With DFT-LDA, we obtain for an isolated sheet of scandium chloride (ScCl$_{3}$) (space group R-3, #148) (4-layer slab) a cleaving energy of 0.16 J/m2. Calculations on the (100) facet of Co$_{2}$La$_{2}$O$_{3}$Se$_{2}$ (space group I4/mmm, #139) (4.0 Å thin film) with r2SCAN meta-GGA (remark: not the ground state; doubtful: it includes the strain energy of another functional's geometry) yield a γ$_{surf}$ of 0.77 J/m2. Calculations on an isolated sheet of SnGeSeTe (space group Pm, #6) (2-layer slab) with DFT-LDA (remark: doubtful) yield an ionization potential of 4.81 eV. Calculations on the (11-20) facet of ordered AlAs$_{0.5}$Sb$_{0.5}$ (space group P3m1, #156) (8.4 Å thin film) with DFT (PBEsol) yield an ionization potential of 5.19 eV. Calculations on PdPtSTe (space group Pmm2) with DFT (PBEsol) yield a polycrystalline shear modulus in the Voigt-Reuss-Hill approximation of 14.99 GPa and a Young's modulus E in the Hill approximation of 42.80 GPa. With DFT (PBE), we obtain for the (110) facet of magnesium carbonate (MgCO$_{3}$) (space group Pnma, #62) (7.0 Å thin film) a γ$_{surf}$ of 0.62 J/m2. Calculations on SnGeSi$_{2}$O$_{8}$ (space group C2, #5) with rigid-ion Morse (force field) yield a highest phonon frequency at q = 0 for the cell used in the calculation of 1075 cm^-1. With DFT (PBE), we obtain for the (100) facet of titanium orthosilicate (TiSiO$_{4}$) (space group Pmn2$_{1}$, #31) (8.4 Å thin film) a calculated E$_{g}$ of 2.20 eV. With r2SCAN meta-GGA, we obtain for indium triphosphide (InP$_{3}$) (space group R-3m, #166) (remark: doubtful) a D(E) averaged from about 0.4 eV below to about 0.4 eV above E$_{F}$ of 0.103 states/eV per atom. With DFT (PBE), we obtain for Ga$_{3}$Al$_{3}$Sb$_{3}$BiAs$_{2}$ (space group Cm, #8) a volumetric mass density of 4.979 g/cm3, an average nearest-neighbor distance of 2.581 angstrom, a length of lattice vector a of 7.452 angstrom, a lattice parameter b of 12.91 angstrom, a cell parameter along the c axis of 7.454 angstrom and a β (conventional cell) of 109.4 degrees. With DFT (PBEsol), we obtain for SiGeCO$_{6}$ (space group P2, #3) (remark: doubtful) an orientationally averaged effective hole mass (harmonic average) of 1.591 m_0. When GeTe (R3m) is measured, the electron affinity is 4.2 eV (2e+20 carriers per cm³, from Al-Al2O3-GeTe junction, tunnelling). With DFT-LDA, we obtain for the (11-20) facet of α-germanium telluride (10.4 Å thin film) an electron affinity (EA) of 4.49 eV. With DFT (PBEsol), we obtain for the (11-20) facet of Al-W-Ru compound AlWRu (space group P3m1, #156) (7.1 Å thin film) a workfunction of 4.37 eV. Calculations on the (100) surface of Au3CuSn4 (space group C2/m) (10.8 Å film) with r2SCAN meta-GGA yield a workfunction of 4.58 eV. With DFT (PBE), we obtain for the (100) facet of Co-Pd compound CoPd (space group C2/m, #12) (8.7 Å thin film) an average nearest-neighbor distance of 2.496 angstrom, a slab thickness between the outermost nuclei of 6.653 angstrom and a minimum nearest-neighbour distance of 2.400 angstrom. When K2Se3 (Cmc21) is measured, the volume is 30.89 Å³/atom (diffraction). Calculations on potassium triselenide (K$_{2}$Se$_{3}$) (space group Cmc2$_{1}$, #36) with DFT-LDA yield a volume per atom of 27.0 Å³ per atom. With SevenNet-l3i5+D3(BJ) (machine-learned potential), we obtain for MoWS$_{2}$Se$_{2}$ (space group Pm, #6) a formation energy of -0.80 eV per atom. Calculations on the niobium tantalum vanadium selenide NbTaV$_{2}$Se$_{8}$ (space group P-1, #2) with r2SCAN meta-GGA yield a D(E) averaged from about 0.4 eV below to about 0.4 eV above E$_{F}$ of 0.422 states/eV per atom, an electron spin polarization in an energy window around E$_{F}$ of 80.90 %, a largest atomic spin magnetic moment of 1.860 Bohr magnetons and a formation energy referenced to the C2/m phases of NbV$_{3}$Se$_{8}$ and NbTa$_{3}$Se$_{8}$ of -19.58 meV per atom. Calculations on a neutral Ti vacancy (site 1 of 2) in Ti4NbN5 (space group C2/m) (30-atom cell, from the pure elements) with PET-MAD-S 1.6 (machine-learned potential) yield an E$_{form}$ of 2.85 eV. Calculations on the (0001) facet of titanium(III) oxide (Ti$_{2}$O$_{3}$) (space group R-3c, #167) (6.9 Å thin film) with PET-OMat-S (machine-learned potential) yield a γ$_{surf}$ of 1.22 J/m2. With PET-OMat-S (machine-learned potential), we obtain for In$_{2}$Al$_{4}$P$_{3}$As$_{3}$ (space group Cm, #8) a polycrystalline shear modulus in the Voigt-Reuss-Hill approximation of 36.79 GPa, a Young's modulus E in the Hill approximation of 93.19 GPa, a highest phonon frequency at q = 0 for the cell used in the calculation of 407.0 cm^-1, a formation energy referenced to the Cm phases of In$_{2}$PAs and Al$_{2}$PAs of 15.93 meV per atom, a ν (Hill average) of 0.267 and a theoretical Vickers hardness (H$_{v}$, empirical model) of 5.555 GPa. Calculations on the Mn-Ir compound Mn$_{3}$Ir (space group P6$_{3}$/mmc, #194) with DFT-LDA yield a D(E) averaged from about 0.2 eV below to about 0.2 eV above E$_{F}$ of 1.058 states/eV per atom. Calculations on the (100) facet of Nb-W-Mo compound Nb$_{2}$W$_{3}$Mo$_{2}$ (space group C2/m, #12) (9.9 Å thin film) with DFT-LDA yield a workfunction of 4.14 eV. Calculations on the Fe-Ni compound Fe$_{5}$Ni$_{2}$ (space group C2/m, #12) with DFT (PBEsol) yield a magnetization M of 1.85 Bohr magnetons per atom. With r2SCAN meta-GGA, we obtain for SnSiGe2O8 (space group P-1) a formation energy of -2.07 eV per atom. With DFT (PBE), we obtain for ordered Sc$_{0.8}$In$_{0.2}$N (space group Immm, #71) an orientationally averaged effective hole mass (harmonic average) of 0.458 m_0, a polycrystalline shear modulus in the Voigt-Reuss-Hill approximation of 131.7 GPa and a Young's modulus E in the Hill approximation of 321.0 GPa. Calculations on the (110) facet of MoSi2-type AlAu$_{2}$ (11.7 Å thin film) with DFT (PBE) yield a D(E) averaged from about 0.2 eV below to about 0.2 eV above E$_{F}$ of 0.235 states/eV per atom. Calculations on the copper manganese arsenide CuMnAs (space group P4/nmm, #129) with DFT (PBEsol) (remark: not the ground state) yield a volume per atom of 13.5 Å³ per atom. Calculations on InAl2P2As (space group P3m1) with GFN1-xTB (tight binding) yield an elastic constant C$_{44}$ of 25.62 GPa. With DFT (PBE), we obtain for the (001) facet of baddeleyite-type TaNO (5.1 Å thin film) an ionization potential of 6.86 eV. As measured, TiO2 (anatase, I41/amd) has an ionisation energy of 7.3 eV (valence band maximum relative to vacuum). With DFT (PBE), we obtain for the (10-11) surface of TiO2 (space group P3121) (7.8 Å film) an ionization potential of 7.87 eV. Calculations on the (11-20) facet of ZnHgSeTe (space group R3m, #160) (8.8 Å thin film) with DFT (PBE) yield an ionization potential of 5.30 eV.